Sr2SnTiO6 [P4/mmm] by PBE => heat of formation -2.66 eV/atom
trigonal WZrSeTe3 [P3m1, trigonal], -0.75% uniaxial strain along [1-100] by WC => electronic density of states near the Fermi level (within about 0.2 eV) 0.344 states/eV per atom
monoclinic Hg2Si2S3Te3 [C2/m, monoclinic] by r²SCAN+rVV10 (remark: doubtful: it includes the strain energy of another functional's geometry) => heat of formation -0.06 eV/atom
cubic RbBiO3 [Pm-3m, cubic] by LDA => B_0 94 GPa
orthorhombic CsCdI2Br [Pmmm, orthorhombic], +2.4% uniaxial strain along [010] by PBEsol => lattice parameter a 4.317 Å, b lattice parameter 5.592 Å, lattice parameter c 7.893 Å, theoretical density 5.047 g/cm^3, average nearest-neighbor distance ⟨d_NN⟩ 3.096 Å, smallest first-neighbour distance of cesium 3.946 Å
WTeSe, two-dimensional (2D) nanosheet, +0.75% biaxial strain in its plane by HSE03 => E_vac − E_CBM 3.36 eV
rhombohedral AuAlO2 [R-3m, rhombohedral] by r2SCAN (remark: doubtful: it includes the strain energy of another functional's geometry) => heat of formation -1.83 eV/atom
trigonal GdWVO6 [P-31c, trigonal] by PBE+U => heat of formation -2.84 eV/atom
orthorhombic MgCdSeTe [Pmm2, orthorhombic] by PET-OMat-S (machine-learned potential) => cell volume per atom 31.7 Å³/atom
trigonal LaY2LuO6 [P3m1, trigonal], +1.5% uniaxial strain along [0001] by SevenNet-0+D3(BJ) (machine-learned potential) => strain energy per atom 1.031 meV per atom, axial stress under uniaxial loading (tensile positive) 1.576 GPa
cubic CsPbBr3 [Pm-3m], +0.75% shear strain between [001] and [110] by PBE => hole effective mass m_h* harmonically averaged over directions 0.181 mₑ, strain energy per atom 0.035 meV per atom, shear stress τ 0.032 GPa; vs experiment: unstrained CsPbBr3 (Pnma): hole mass 0.26 m_e (angle-resolved photoelectron spectroscopy)
Cd3SSe2 [I-4m2] by PBEsol => B_0 55 GPa
Mo2Ni [P-3m1] by PBEsol => theoretical density 9.975 g/cm^3, average nearest-neighbor distance ⟨d_NN⟩ 2.632 Å, lattice parameter a 2.674 Å, lattice parameter c 6.737 Å, avg. NN distance at the Mo site (12 neighbors) 2.724 Å
hcp Zn [P63/mmc], -1% uniaxial strain along [0001] by PET-OMat-S (machine-learned potential) (remark: without LO-TO splitting) => highest optical phonon frequency at Γ 174 cm-1; vs experiment: unstrained Zn (hcp, P63/mmc): highest zone-centre phonon 4.57 THz (80 K, Γ3+ mode)
HfSiCSn [Pmm2] by PBEsol => heat of formation 0.38 eV/atom
monoclinic Si4GeSn3 [Cm, monoclinic] by SCAN => calculated E_gap 0.00 eV
tetragonal KTaO2S [P4/mmm, tetragonal], at 10 GPa by GW (G0W0@PBE) => calculated E_gap 1.54 eV
gamma′-Fe4C, +2.4% uniaxial strain along [110] by AM05 => calculated E_gap 0.00 eV
rhombohedral LiPtF6 [R-3, rhombohedral], -0.75% biaxial strain in the (0001) plane by rSCAN => electronic density of states near the Fermi level (within about 0.2 eV) 0.935 states/eV per atom, strain energy per atom 0.599 meV per atom, average in-plane stress (σ_xx + σ_yy)/2 (tensile > 0) -0.408 GPa
Na5Cl4Br [I4/mmm] by PBE+D3(BJ) => calculated E_gap 4.79 eV
tetragonal K2Ag2SeTe [P4mm, tetragonal], +0.8% uniaxial strain along [001] by PBE => cell volume per atom 29.5 Å³/atom
monoclinic Nd2Cr12AsP6 [Pm, monoclinic] by PBE => heat of formation -0.48 eV/atom
orthorhombic Pb2BiTaO6 [Amm2, orthorhombic], -2.25% biaxial strain in the (001) plane, other dimensions held by PBEsol => calculated E_gap 1.16 eV
Pb3TeO6 [P21/m] by PBE0@PBE => calculated E_gap 2.93 eV